{"formula": "ilmenite-type MgGeO3(0001) surface", "sg": "No. 148", "case": "t_film = 9.3 Å", "xc": "LDA", "CBM depth below vacuum [eV]": 2.7}
{"formula": "cadmium mercury telluride CdHgTe2", "sg": "No. 156", "xc": "PET-OMat-S (machine-learned potential)", "average volume per atom [A^3/atom]": 37}
{"formula": "tantalum oxide Ta2O5", "sg": "No. 59", "xc": "HSE06@PBE", "calculated lowest direct bandgap [eV]": 4.702, "lab value": "Ta2O5 (Amm2): band gap = 4.0 eV (powder, diffuse reflectance)"}
{"formula": "rock-salt ScN", "sg": "No. 225", "xc": "AM05", "density of states N(E) averaged over approximately EF ± 0.2 eV [states/eV per atom]": 0.031}
{"formula": "GaIn3PSb3", "sg": "No. 25", "case": "mercury substituting for gallium (HgGa), site fraction 1/4", "xc": "r²SCAN", "calculated HOMO-LUMO gap [eV]": 0.000}
{"formula": "InGa2SbBi2", "sg": "No. 156", "case": "neutral vacancy on the antimony sublattice (VSb), 24-atom supercell, referenced to the pure elements", "xc": "LAK", "remark": "doubtful: it includes the strain energy of another functional's geometry", "formation enthalpy [eV]": 1.8}
{"formula": "yttrium scandium indium nitride YSc4In3N8", "sg": "No. 6", "xc": "PBE", "average volume per atom [A^3/atom]": 13}
{"formula": "palladium silicide Pd2Si", "sg": "No. 225", "case": "copper substituting for palladium (CuPd), site fraction 1/16", "xc": "r²SCAN", "a [angstrom]": 5.681, "average distance from the dopant site to its 4 nearest neighbors [angstrom]": 2.456, "lattice volume change on a per-atom basis [%]": -0.462}
{"formula": "ScYSiO5", "sg": "No. 5", "case": "neutral yttrium self-interstitial (Y_i), 32-atom supercell, referenced to the pure elements", "xc": "r²SCAN", "formation enthalpy [eV]": 4.4}
{"formula": "magnesium cadmium zinc sulfide MgCd3Zn2S6", "sg": "No. 156", "case": "indium substituting for cadmium (InCd) (site 2 of 3), site fraction 1/9", "xc": "PW91", "calculated largest eigenvalue gap in the neighborhood of the Fermi level [eV]": 1.233, "calculated HOMO-LUMO gap [eV]": 0.000}
{"formula": "lithium iron phosphide LiFeP", "sg": "No. 129", "case": "copper substituting for iron (CuFe), site fraction 1/8", "xc": "BLYP", "remark": "doubtful: it includes the strain energy of another functional's geometry", "substitution energy E_sub [eV]": 0.8}
{"formula": "PtNiCuAl3 intermetallic", "sg": "No. 99", "xc": "r²SCAN", "a [angstrom]": 2.987, "c [angstrom]": 8.758}
{"formula": "Ca2SnGe2", "sg": "P4/mbm", "case": "Sb substituting for Ge, 25% Sb", "xc": "rev-vdW-DF2", "density of states N(E) averaged over approximately EF ± 0.4 eV [states/eV per atom]": 0.368}
{"formula": "nickel thallium selenide Ni2TlSe2", "sg": "No. 139", "case": "(101) slab, t_film = 3.7 Å", "xc": "PBEsol", "mean nearest-neighbour (NN) spacing [angstrom]": 2.433, "height difference between the highest and lowest nuclei in the film [angstrom]": 2.642, "closest atom–atom distance [angstrom]": 2.208}
{"formula": "InAlO3", "sg": "Cc", "case": "(010) surface, 9.2 Å film", "xc": "PBE", "calculated lowest direct bandgap [eV]": 2.052}
{"formula": "Na2HCl", "case": "(11-20) film, about 7 Å thick ({110} on the underlying cubic axes), with I for the outermost Cl", "xc": "HSEsol", "calculated E_gap [eV]": 4.3}